Computed values

Task: estimate the DFT (LDA) result for M'-yttrium tantalate ((010)-plane biaxial strain: +2%, cell clamped out of plane) (remark: doubtful).
Answer: harmonic average of the effective mass of holes over crystal directions 2.181 m_0

Task: estimate the optB88-vdW result for SnPt2Te6 (P-3m1).
Answer: D(E) averaged from about 0.2 eV below to about 0.2 eV above EF 0.449 states/eV per atom

Task: estimate the PBE+D3(BJ) result for Ga1 In3 Se4 (P3m1) (-2% (0001) biaxial strain).
Answer: energy relative to the unstrained structure 6.674 meV/atom and average in-plane normal stress (+ tensile, − compressive) -1.816 GPa

Q: What does PET-OMat-S (machine-learned potential) give for Au3AsSe4 (I-42m)?
A: The E_form is 0.04 eV/atom.

Q: What does rev-vdW-DF2 give for Mo2 S6 Ti1 (C2/m)?
A: The mean bond length between the Mo site and its 6 nearest neighbours is 2.444 Å.

Q: What does DFT (PBEsol) give for GeSi3O8 (Cmmm) (-0.8% biaxial strain in the (001) plane)?
A: The lattice constant a is 5.940 Å, the lattice constant b is 5.986 Å, the unit cell dimension c is 5.490 Å, the mass density is 4.846 g/cm³, the average nearest-neighbor distance is 1.782 Å and the minimum first-shell distance around Si is 1.763 Å.

Task: estimate the DFT (PBEsol) result for Co1 Ge2 Pd1 Pt2 Si2 (I4mm) (+1.5% (001) biaxial strain).
Answer: D(E) averaged from about 0.2 eV below to about 0.2 eV above EF 0.220 states/eV per atom, energy relative to the unstrained structure 5.126 meV/atom and average in-plane normal stress (+ tensile, − compressive) 3.850 GPa

Q: What does PET-OMat-S (machine-learned potential) give for Ti2NbVO8 (Immm)?
A: The cell volume per atom is 11.2 Å³/atom.

Q: What does PBE+D3(BJ) give for Br1 Nb1 Sb1 (P3m1)?
A: The cell volume per atom is 23.1 Å³/atom.

Q: What does DFT (LDA) give for Cd1 Ni4 O8 Zn1 (F-43m)?
A: The D(E) averaged from about 0.4 eV below to about 0.4 eV above EF is 0.612 states/eV per atom, the spin polarization around the Fermi energy is 53.80 % and the largest single-site spin moment (m_max) is 0.625 μB.

Task: estimate the HSE06+D3(BJ) result for Nb1 Se4 V1 (P21/c).
Answer: computed bandgap 0.00 eV

Task: estimate the DFT (LDA) result for Al2 Ga1 Sb3 (P3m1).
Answer: G_VRH 33.00 GPa, E_Hill 82.85 GPa, stiffness matrix element C11 106.0 GPa, stiffness matrix element C12 34.73 GPa and stiffness matrix element C13 28.58 GPa

Q: What does DFT (LDA) give for Cd1 N1 Sb1 Si1 (P3m1) (at 1.5 GPa)?
A: The computed bandgap is 0.00 eV.

Task: estimate the DFT (LDA) result for C8 Si7 Zr1 (P3m1).
Answer: lowest q = 0 optical phonon frequency ν_opt (minus sign if imaginary) -51.12 cm⁻¹

Q: What does PET-OMat-S (machine-learned potential) give for Fe2 Ni3 (P-3m1) (remark: without LO-TO splitting)?
A: The top zone-centre optical mode is 292 cm⁻¹.

Q: What does DFT (PBEsol) give for L10 iron platinum (P4/mmm)?
A: The mass density is 15.54 g/cm³, the average nearest-neighbor distance is 2.656 Å, the lattice constant a is 2.687 Å, the unit cell dimension c is 3.712 Å and the mean bond length between the Fe site and its 12 nearest neighbours is 2.667 Å.
Experimentally, it has a = 2.72, c = 3.72 Å (tetragonal, primitive tetragonal cell, X-ray powder diffraction). Experimentally, FePt (tetraferroplatinum, P4/mmm) has a density of 15.07 g/cm³.

Task: estimate the rev-vdW-DF2 result for C1 N1 Nb1 Ti1 (P4/mmm).
Answer: cell volume per atom 10.4 Å³/atom

Q: What does MACE-MPA-0+D3(BJ) (machine-learned potential) give for 2H-barium manganite (P63/mmc)?
A: The cell volume per atom is 14.1 Å³/atom.
Experiment gives it a volume of 13.54 Å³/atom (diffraction).

Q: What does DFT (LDA) give for a sheet of MoSe2 (remark: without LO-TO splitting)?
A: The top zone-centre optical mode is 361 cm⁻¹.

Q: What does GLLB-SC give for Ge7 Si9 (Pm)?
A: The computed bandgap is 0.83 eV.

Task: estimate the PET-OMat-S (machine-learned potential) result for C3 Ge3 Hf1 Si5 (Pm).
Answer: cell volume per atom 15.6 Å³/atom

Task: estimate the DFT (LDA) result for Br8 Sb1 V1 (P2) (-4.5% (010) biaxial strain).
Answer: energy relative to the unstrained structure 12.84 meV/atom and average in-plane normal stress (+ tensile, − compressive) -1.775 GPa

Q: What does DFT (r2SCAN) give for O8 Si1 Zr3 (P2/m) (at 10 GPa)?
A: The conduction-band effective mass is 0.73 m_0.

Task: estimate the PET-OMat-S (machine-learned potential) result for lithium zinc thiophosphate (LiZnPS4) (I-4) (at 2 GPa).
Answer: cell volume per atom 20.7 Å³/atom
In the lab, LiZnPS4 (I-4) at ambient pressure shows a volume of 20.96 Å³/atom (diffraction).